Task: estimate the DFT (PBEsol) result for intermetallic DyRuNi (#74) (biaxially strained by -3.6% in the (100) plane, cell otherwise fixed).
Answer: mean nearest-neighbour distance 2.618 Å, minimum first-shell distance around Ni 2.451 Å and d_max from Ni to its first coordination shell 2.508 Å

Q: What does vdW-DF3-opt1 give for Nb5Te2 (I4/mmm)?
A: The cell volume per atom is 20.8 Å^3/atom.

Q: What does DFT (PBEsol) give for the lead vanadium oxide PbVO3 (#11) (FM)?
A: The heat of formation is -1.93 eV per atom.

Q: What does HSE06 hybrid DFT give for SnGe3Se4 (#47) (remark: doubtful: it includes the strain energy of another functional's geometry)?
A: The heat of formation is -0.19 eV per atom.

Task: estimate the MACE-MPA-0 (machine-learned potential) result for the indium gallium aluminum arsenide In4Ga2AlAs7 (#5) (biaxially strained by +1.6% in the (001) plane, cell otherwise fixed).
Answer: strain energy 5.509 meV atom⁻¹ and mean in-plane stress σ_∥ (positive = tensile) 1.969 GPa

Q: What does EAM (force field) give for intermetallic Ag2Cu5 (#166) (remark: without LO-TO splitting)?
A: The highest Γ-point phonon frequency is 258 cm⁻¹.

Q: What does MS1 give for Ta5Zr2 (I4/mmm)?
A: The D(E) averaged from about 0.2 eV below to about 0.2 eV above E_F is 1.361 states/eV per atom.

Q: What does PBEsol+DMFT give for the scandium iron telluride Sc7Fe2Te2 (#44)?
A: The largest paramagnetic-state d-shell local moment at long times is 0.281 Bohr magnetons, the maximum instantaneous local moment of a d shell is 1.788 Bohr magnetons and the ratio of the quasiparticle effective mass to the band mass is 1.108.

Q: What does BLYP give for the magnesium zinc oxide Mg2Zn3O5 (#44) ((001) plane strained biaxially by -4.5%)?
A: The calculated band gap E_g is 1.86 eV.
Experiment gives Zn0.6Mg0.4O (alloy, wurtzite, P63mc) an optical gap of 4.35 eV (film, 298 K, direct-gap plot, excitonic edge, barrier layer, optical transmittance).

Task: estimate the PET-MAD-S 1.6+D3(BJ) (machine-learned potential) result for C8H16N2O8S2 (#2) (uniaxially strained by -1% along [001]).
Answer: cell volume per atom 8.8 Å^3/atom
As measured, unstrained C8H16N2O8S2 (P-1) has a volume of 9.32 Å³/atom (295 K, diffraction).

Q: What does HSE06 hybrid DFT give for Cu6PNbS8 (P-4m2)?
A: The cell volume per atom is 22.7 Å^3/atom.

Task: estimate the SCAN result for intermetallic Nb4W5 (#164).
Answer: D(E) averaged from about 0.2 eV below to about 0.2 eV above E_F 0.498 states/eV per atom

Q: What does DFT (PBEsol) give for intermetallic TaV2Cr4Mo (#47)?
A: The bulk modulus B is 244 GPa.

Task: estimate the rev-vdW-DF2 result for Sb3Ga3N5As (P3m1) (+1% biaxial strain in the (0001) plane).
Answer: D(E) averaged from about 0.4 eV below to about 0.4 eV above E_F 0.258 states/eV per atom, strain energy 2.216 meV atom⁻¹ and mean in-plane stress σ_∥ (positive = tensile) 2.069 GPa

Q: What does PET-OMat-S (machine-learned potential) give for Pd4Pt4Si3Ge (I4mm)?
A: The heat of formation is -0.59 eV per atom.

Task: estimate the SG4 result for intermetallic TaRu2RhAl2 (#99).
Answer: heat of formation -0.69 eV per atom

Q: What does DFT (PBEsol) give for intermetallic FeIr3 (#194) (keeping the WIr3 lattice)?
A: The D(E) averaged from about 0.2 eV below to about 0.2 eV above E_F is 1.205 states/eV per atom, the spin polarization ratio near the Fermi energy is 52.31 % and the highest spin moment of any atom is 2.699 Bohr magnetons.

Task: estimate the MACE-MPA-0 (machine-learned potential) result for Ba2ScBiSn2O9 (Cmmm).
Answer: heat of formation -2.30 eV per atom

Task: estimate the HSE06 hybrid DFT result for the platinum vanadium sulfide Pt2VS6 (#12) (keeping the Pt2TaS6 lattice) (remark: doubtful).
Answer: calculated band gap E_g 0.20 eV

Q: What does r²SCAN+rVV10 give for CaH2Se2 (#164)?
A: The crystallographic density D_x is 3.066 g/cm^3, the mean nearest-neighbour distance is 1.763 Å, the a is 4.542 Å, the cell length c is 6.064 Å and the average distance from the Se site to its first coordination shell is 1.463 Å.

Task: estimate the rev-vdW-DF2 result for carbon dioxide (#136) (under 4 GPa).
Answer: cell volume per atom 11.4 Å^3/atom
As measured, CO2 (Pa-3) at ambient pressure has a volume of 14.82 Å³/atom (150 K, diffraction).

Task: estimate the GFN1-xTB (tight binding) result for TiPt2SSe5 (#156) ((0001) plane strained biaxially by +3%) (remark: doubtful: it relaxed to a cell whose proportions differ from the given one's by over 8%).
Answer: calculated band gap E_g 0.00 eV

Q: What does TM give for intermetallic Sc3HfAg4 (#139) (I4/mmm ordering, 42% unlike pairs)?
A: The D(E) averaged from about 0.4 eV below to about 0.4 eV above E_F is 1.072 states/eV per atom.

Task: estimate the MACE-MPA-0 (machine-learned potential) result for neptunium trichloride (#176).
Answer: cell volume per atom 25.9 Å^3/atom
Experimentally, it has a volume of 25.36 Å³/atom (diffraction).

Task: estimate the r2SCAN meta-GGA result for Ag5Te2Se (C2/c) (+2.4% biaxial strain in the (001) plane).
Answer: a 4.750 Å, b lattice parameter 14.02 Å, cell length c 13.04 Å, crystallographic density D_x 6.684 g/cm^3, mean nearest-neighbour distance 2.668 Å and minimum first-shell distance around Te 2.755 Å

Q: What does WC give for lead dioxide (#141)?
A: The cell volume per atom is 17.0 Å^3/atom.
As measured, PbO2 (P42/mnm) has a volume of 13.88 Å³/atom (diffraction).

Q: What does HSE06 hybrid DFT give for the nickel zirconium oxide NiZrO3 (#148)?
A: The highest spin moment of any atom is 1.738 Bohr magnetons.

Q: What does revTPSS give for SrVSbO6 (#2) (P-1 ordering, 33% unlike pairs) (remark: doubtful: it includes the strain energy of another functional's geometry)?
A: The ΔE relative to the Cm configuration is -36.51 meV atom⁻¹.

Task: estimate the r²SCANh result for the lead lanthanum bismuth oxide Pb2LaBiO6 (#12).
Answer: calculated smallest direct gap 2.769 eV

Q: What does SevenNet-l3i5 (machine-learned potential) give for Mo2NbGe2 (P4/mbm) (remark: without LO-TO splitting)?
A: The highest Γ-point phonon frequency is 240 cm⁻¹.

Q: What does DFT (PBEsol) give for the magnesium cadmium zinc sulfide MgCd4Zn3S8 (#156) (uniaxially strained by -1.6% along [0001])?
A: The calculated smallest direct gap is 1.294 eV.

Task: estimate the HSE06+BSE result for the strontium titanium vanadium oxide SrTiV2O8 (#147) (keeping the SrGeV2O8 lattice).
Answer: binding energy of the lowest Q = 0 exciton 1.037 eV, energy of the first bright exciton 3.432 eV and refractive index at 589 nm including excitonic effects 2.313